Simulation summary

formula & space group & case & experimental value & functional & mean atomic volume [Å^3/atom] \\
\hline
Mg$_{3}$CdO$_{4}$ & C2/m & - & - & MACE-MPA-0 (machine-learned potential) & 11 \\
PbTiO3 & Pm-3m & at 8 GPa & PbTiO3 (P4mm) at ambient pressure: volume 12.67 Å³/atom (158 K, diffraction) & BLYP & 12 \\
SnGe$_{3}$Si$_{8}$ & P3m1 & (0001) in-plane biaxial strain of -2.4% & - & MACE-MPA-0 (machine-learned potential) & 22 \\
Hg3SO6 & P3121 & +2.4% biaxial strain in the (0001) plane & unstrained Hg3SO6 (P31): volume 14.37 Å³/atom (diffraction) & rev-vdW-DF2 & 15 \\
Sc2Ge2Se5 & P-3m1 & - & - & rVV10 & 24 \\
hexagonal TiB$_{2}$ & - & - & volume 8.59 Å³/atom (diffraction) & PBEsol & 8 \\
Ge7Si9 & Pm & +1.2% biaxial strain in the (010) plane & - & PET-OMat-S (machine-learned potential) & 22 \\
2H-AlP & - & - & - & PBE & 21 \\
Ge$_{2}$Al$_{2}$Te$_{5}$ & P-3m1 & - & - & rev-vdW-DF2 & 27 \\
Mg$_{4}$SSe$_{3}$ & R3m & - & - & MACE-MPA-0 (machine-learned potential) & 26 \\
CdZnSe2 & P-4m2 & +1% biaxial strain in the (001) plane & - & r2SCAN & 26 \\
In$_{2}$Ga$_{3}$AlAs$_{6}$ & Cm & +2% strain applied along the [100] axis & - & PBEsol & 25 \\
K$_{2}$HgO$_{2}$ & I4/mmm & -1% strain applied along the [110] axis & unstrained K2HgO2 (I4/mmm): volume 21.47 Å³/atom (diffraction) & PET-OMat-S (machine-learned potential) & 22 \\
NaLiS$_{2}$ & P3m1 & - & - & PBE & 20 \\
In2S3 & R-3c & - & volume 21.83 Å³/atom (diffraction) & PET-MAD-S 1.6 (machine-learned potential) & 22 \\
Mo2VReS8 & Pmm2 & +2.4% biaxial strain in the (010) plane & - & PBE+D3(BJ) & 17 \\
Sn$_{3}$P$_{4}$ & P6$_{3}$/m & - & - & PET-MAD-S 1.6 (machine-learned potential) & 30 \\
Lu2Ge2O5 & P-3m1 & - & - & PBEsol & 15 \\
Ba$_{4}$SnZr$_{5}$O$_{15}$ & Cmmm & - & - & r2SCAN+rVV10 & 15 \\
Sr$_{2}$SnZrO$_{6}$ & P4/mmm & - & - & LDA & 13 \\
NaTaS$_{3}$ & Cc & under 2 GPa & - & r2SCAN & 21 \\
ScCuOS & Pmm2 & - & - & MACE-MPA-0 (machine-learned potential) & 15 \\
Cd$_{3}$HgTe$_{4}$ & Cm & - & - & PET-OMat-S+D3(BJ) (machine-learned potential) & 35 \\
rock-salt AgF & - & - & volume 14.89 Å³/atom (diffraction) & r2SCAN+rVV10 & 15 \\